Computed values

Calculations on Cu3NbTeSe3 in R3m with r2SCAN yield a strongest Raman line of 222 cm-1, a strongest Raman line percent of area of 51, a strongest Raman line efficiency of 4300 ×10⁻⁹ per cm per sr, a total Raman efficiency of 8500 ×10⁻⁹ per cm per sr and a mean electronic permittivity of 7.45.

Calculations on Sc3AsO7 in C2221 with r2SCAN yield a strongest Raman line of 784 cm-1, a strongest Raman line percent of area of 16, a strongest Raman line efficiency of 94 ×10⁻⁹ per cm per sr, a total Raman efficiency of 580 ×10⁻⁹ per cm per sr and a mean electronic permittivity of 4.46.

With r2SCAN, we obtain for SnV4O12 in C2 a strongest Raman line of 1041 cm-1, a strongest Raman line percent of area of 11, a strongest Raman line efficiency of 130 ×10⁻⁹ per cm per sr, a total Raman efficiency of 1100 ×10⁻⁹ per cm per sr and a mean electronic permittivity of 3.78.

With r2SCAN, we obtain for pyrite-type ZnSe2 a strongest Raman line of 271 cm-1, a strongest Raman line percent of area of 54, a strongest Raman line efficiency of 12000 ×10⁻⁹ per cm per sr, a total Raman efficiency of 22000 ×10⁻⁹ per cm per sr and a mean electronic permittivity of 10.22.

Calculations on half-Heusler ThRhSb with r²SCAN+rVV10 and r²SCAN yield a strongest Raman line of 121 cm-1, a strongest Raman line percent of area of 91, a strongest Raman line efficiency of 30000 ×10⁻⁹ per cm per sr, a total Raman efficiency of 33000 ×10⁻⁹ per cm per sr and a mean electronic permittivity of 17.98.

Calculations on Li2C2O4 in P2_1/c with r2SCAN yield a strongest Raman line of 1479 cm-1, a strongest Raman line percent of area of 25, a strongest Raman line efficiency of 88 ×10⁻⁹ per cm per sr, a total Raman efficiency of 350 ×10⁻⁹ per cm per sr and a mean electronic permittivity of 2.52.

Calculations on BaS3 in P2_12_12 with r²SCAN+rVV10 and r²SCAN yield a strongest Raman line of 446 cm-1, a strongest Raman line percent of area of 40, a strongest Raman line efficiency of 8200 ×10⁻⁹ per cm per sr, a total Raman efficiency of 20000 ×10⁻⁹ per cm per sr and a mean electronic permittivity of 5.59.

With r2SCAN, we obtain for wollastonite (CaSiO3) in P-1 a strongest Raman line of 968 cm-1, a strongest Raman line percent of area of 23, a strongest Raman line efficiency of 20 ×10⁻⁹ per cm per sr, a total Raman efficiency of 87 ×10⁻⁹ per cm per sr and a mean electronic permittivity of 2.71.

Calculations on KNaReH9 in Pnma with r2SCAN yield a strongest Raman line of 2095 cm-1, a strongest Raman line percent of area of 35, a strongest Raman line efficiency of 380 ×10⁻⁹ per cm per sr, a total Raman efficiency of 1100 ×10⁻⁹ per cm per sr and a mean electronic permittivity of 2.87.

With r2SCAN, we obtain for Sr4Ti3O10 in I4/mmm a strongest Raman line of 625 cm-1, a strongest Raman line percent of area of 34, a strongest Raman line efficiency of 150 ×10⁻⁹ per cm per sr, a total Raman efficiency of 450 ×10⁻⁹ per cm per sr and a mean electronic permittivity of 5.09. In the lab, Sr4Ti3O10 (I4/mmm) shows an electronic permittivity of 4.7 (powder, infrared reflectivity fit).

With r2SCAN, we obtain for WC-type MoP a strongest Raman line of 410 cm-1.

Calculations on Lu3AlO6 in Cmc21 with r2SCAN yield a strongest Raman line of 621 cm-1, a strongest Raman line percent of area of 9, a strongest Raman line efficiency of 12 ×10⁻⁹ per cm per sr, a total Raman efficiency of 130 ×10⁻⁹ per cm per sr and a mean electronic permittivity of 3.78.